Within hybrid DFT (HSE06), the Re_In defect in ZB indium monophosphide (1/16 substitution) is found to have a theoretical largest spacing between adjacent energy levels near the Fermi level of 1.103 eV and a theoretical E_LUMO − E_HOMO of 1.103 eV. Experimentally, undoped InP (cubic (-43m), F-43m) has a band gap of 1.35 eV.

Within hybrid DFT (HSE06), Hf substituting for Y (site 1 of 3) in Y6NiI10 in P-1 (1 in 12) is found to have a theoretical largest spacing between adjacent energy levels near the Fermi level of 0.830 eV and a theoretical E_LUMO − E_HOMO of 0.000 eV.

Within hybrid DFT (HSE06), the N_O defect (site 8 of 8) in NbTaAl2O8 in Cm, monoclinic (x_N = 12.5%) is found to have a theoretical largest spacing between adjacent energy levels near the Fermi level of 2.446 eV, a theoretical E_LUMO − E_HOMO of 2.446 eV, a total spin magnetic moment of the cell of 1 Bohr magnetons and a largest single-site spin moment (m_max) of 0.594 Bohr magnetons.

Pb6SSe3Te2 in P4mm, tetragonal was studied in r²SCAN+rVV10, where its theoretical largest spacing between adjacent energy levels near the Fermi level equals 0.525 eV and its theoretical E_LUMO − E_HOMO equals 0.525 eV.

The Br_S defect (next to 2 Cd and 2 Zn) in Zn3Cd3S2Se4 in Pm, monoclinic (1/4 substitution) was studied in hybrid DFT (HSE06), where its theoretical largest spacing between adjacent energy levels near the Fermi level equals 1.513 eV and its theoretical E_LUMO − E_HOMO equals 0.000 eV.

Within r²SCAN+D4, Se substituting for Te in CsRbTe in P4/nmm (1 in 8) is found to have a theoretical largest spacing between adjacent energy levels near the Fermi level of 2.226 eV and a theoretical E_LUMO − E_HOMO of 2.226 eV.

chalcopyrite silver thioaluminate was studied in RS-DDH, where its theoretical largest spacing between adjacent energy levels near the Fermi level equals 3.446 eV and its theoretical E_LUMO − E_HOMO equals 3.446 eV. In experiments on it, the band gap is 3.13 eV (single crystal, room-temperature gap).

Within SOGGA11, HgCdSeTe in P-4m2, tetragonal is found to have a theoretical largest spacing between adjacent energy levels near the Fermi level of 0.638 eV and a theoretical E_LUMO − E_HOMO of 0.638 eV.

Within hybrid DFT (HSE06), the As_Se defect (next to 1 Y) in InYBa2Se5 in P21, monoclinic (1/20 substitution) (remark: doubtful) is found to have a theoretical largest spacing between adjacent energy levels near the Fermi level of 0.913 eV. When undoped InYBa2Se5 (Cmc21) is measured, the band gap is 2.31 eV (powder, diffuse reflectance).

A neutral Sb-on-Bi antisite (site 1 of 2) in GeBiSbTe4 in P2 (28-atom cell) was studied in hybrid DFT (HSE06), where its theoretical largest spacing between adjacent energy levels near the Fermi level equals 0.218 eV and its theoretical E_LUMO − E_HOMO equals 0.218 eV. Experimentally, undoped GeBiSbTe4 (trigonal, R-3m) has a band gap of 0.2 eV.

Within hybrid DFT (HSE06), Ca substituting for Mg (site 2 of 2) in MgSe in Pmmn (1 in 24) is found to have a theoretical largest spacing between adjacent energy levels near the Fermi level of 3.543 eV and a theoretical E_LUMO − E_HOMO of 3.543 eV. In the lab, undoped MgSe (zincblende, F-43m) shows a band gap of 4.0 eV.

Ga4P3Sb in P3m1 was studied in hybrid DFT (HSE06), where its theoretical largest spacing between adjacent energy levels near the Fermi level equals 0.211 eV and its theoretical E_LUMO − E_HOMO equals 0.211 eV.

VTiO3 in R32, rhombohedral was studied in DFT (r2SCAN), where its theoretical largest spacing between adjacent energy levels near the Fermi level equals 0.514 eV and its theoretical E_LUMO − E_HOMO equals 0.514 eV.

The Hg_Cd defect (next to 4 Se) in Zn2Cd3Se2Te3 in Cm, monoclinic (1/9 substitution) was studied in hybrid DFT (HSE06), where its theoretical largest spacing between adjacent energy levels near the Fermi level equals 1.081 eV and its theoretical E_LUMO − E_HOMO equals 1.081 eV.

Within SCAN, the Te_I defect (site 3 of 4) in caesium tetraiodomercurate in P21, monoclinic (1/16 substitution) is found to have a theoretical largest spacing between adjacent energy levels near the Fermi level of 0.515 eV and a theoretical E_LUMO − E_HOMO of 0.000 eV.

W3S4Te2 in Cm, monoclinic was studied in HSE06+D3(BJ), where its theoretical largest spacing between adjacent energy levels near the Fermi level equals 1.079 eV and its theoretical E_LUMO − E_HOMO equals 1.079 eV.

Within r²SCAN+D3(BJ), Si substituting for Sb in PoSbI in C2/m (1 in 12) is found to have a theoretical largest spacing between adjacent energy levels near the Fermi level of 0.324 eV and a theoretical E_LUMO − E_HOMO of 0.000 eV.

Within SOGGA, the Cs_Ba defect in Sr3Ba3As4P2 in P-62m, hexagonal (1/9 substitution) is found to have a theoretical largest spacing between adjacent energy levels near the Fermi level of 0.242 eV and a theoretical E_LUMO − E_HOMO of 0.000 eV.

Within hybrid DFT (HSE06), tetragonal perovskite strontium hafnium oxide is found to have a theoretical largest spacing between adjacent energy levels near the Fermi level of 5.649 eV and a theoretical E_LUMO − E_HOMO of 5.649 eV. In experiments on SrHfO3 (cubic perovskite, Pm-3m), the band gap is 6.1 eV.

SnAgLa3S7 in P63, hexagonal was studied in hybrid DFT (HSE06), where its theoretical largest spacing between adjacent energy levels near the Fermi level equals 2.966 eV and its theoretical E_LUMO − E_HOMO equals 2.966 eV.

Within MGGAC, the neutral V_As defect (site 6 of 8) in ordered Ga0.25Al0.75As in R3m, rhombohedral (calculated in a cell of 48 atoms) (remark: doubtful) is found to have a theoretical largest spacing between adjacent energy levels near the Fermi level of 0.661 eV. In the lab, undoped Ga0.25Al0.75As (alloy, F-43m) shows a band gap of 2.0 eV (300 K, indirect, Schottky barrier photoresponse).

CdHgZn3Te5 in R3m was studied in MS0, where its theoretical largest spacing between adjacent energy levels near the Fermi level equals 0.444 eV and its theoretical E_LUMO − E_HOMO equals 0.444 eV.

Within PBE0, the neutral Cd_Zn defect in ZnCd3STe3 in R3m, rhombohedral (calculated in a cell of 32 atoms) is found to have a theoretical largest spacing between adjacent energy levels near the Fermi level of 1.783 eV and a theoretical E_LUMO − E_HOMO of 1.783 eV.

The neutral V_O defect (5-fold site) in MgLiKO2 in C2/m, monoclinic (calculated in a cell of 30 atoms) was studied in hybrid DFT (HSE06), where its theoretical largest spacing between adjacent energy levels near the Fermi level equals 2.830 eV and its theoretical E_LUMO − E_HOMO equals 2.347 eV.

A neutral Al vacancy (site 1 of 2) in Ga3Al4N7 in C2/m (42-atom cell) was studied in hybrid DFT (HSE06), where its theoretical largest spacing between adjacent energy levels near the Fermi level equals 2.954 eV, its theoretical E_LUMO − E_HOMO equals 0.000 eV, its total spin magnetic moment of the cell equals 3 Bohr magnetons and its largest single-site spin moment (m_max) equals 0.294 Bohr magnetons.

The P_Si defect (next to 4 Sn) in ordered Sn0.5Ge0.1Si0.4 in Cm, monoclinic (1/12 substitution) was studied in hybrid DFT (HSE06), where its theoretical largest spacing between adjacent energy levels near the Fermi level equals 0.572 eV and its theoretical E_LUMO − E_HOMO equals 0.000 eV.

Within HSE06+D3(BJ), Al substituting for Ga (site 3 of 7) in InGa7Te3Se5 in P3m1 (1 in 21) is found to have a theoretical largest spacing between adjacent energy levels near the Fermi level of 1.120 eV and a theoretical E_LUMO − E_HOMO of 1.120 eV.

Within DFT (r2SCAN), the F_O defect (site 3 of 4) in Cu2SO5 in C2/m, monoclinic (1/20 substitution) is found to have a theoretical largest spacing between adjacent energy levels near the Fermi level of 1.605 eV and a theoretical E_LUMO − E_HOMO of 0.000 eV.

The H_F defect in a sheet of ZrP2O6F2 (1/6 substitution) was studied in HISS, where its theoretical largest spacing between adjacent energy levels near the Fermi level equals 7.152 eV and its theoretical E_LUMO − E_HOMO equals 7.152 eV.

AgCs2Cl7 in C2/m, monoclinic was studied in DFT (r2SCAN), where its theoretical largest spacing between adjacent energy levels near the Fermi level equals 1.208 eV and its theoretical E_LUMO − E_HOMO equals 1.071 eV.

Within hybrid DFT (HSE06), LaNa2O6I in R-3, rhombohedral is found to have a theoretical largest spacing between adjacent energy levels near the Fermi level of 4.415 eV and a theoretical E_LUMO − E_HOMO of 4.415 eV.

Within DFT (LDA), the neutral Si_i defect in X2-scandium monosilicate (calculated in a cell of 32 atoms) is found to have a theoretical largest spacing between adjacent energy levels near the Fermi level of 1.616 eV and a theoretical E_LUMO − E_HOMO of 1.456 eV.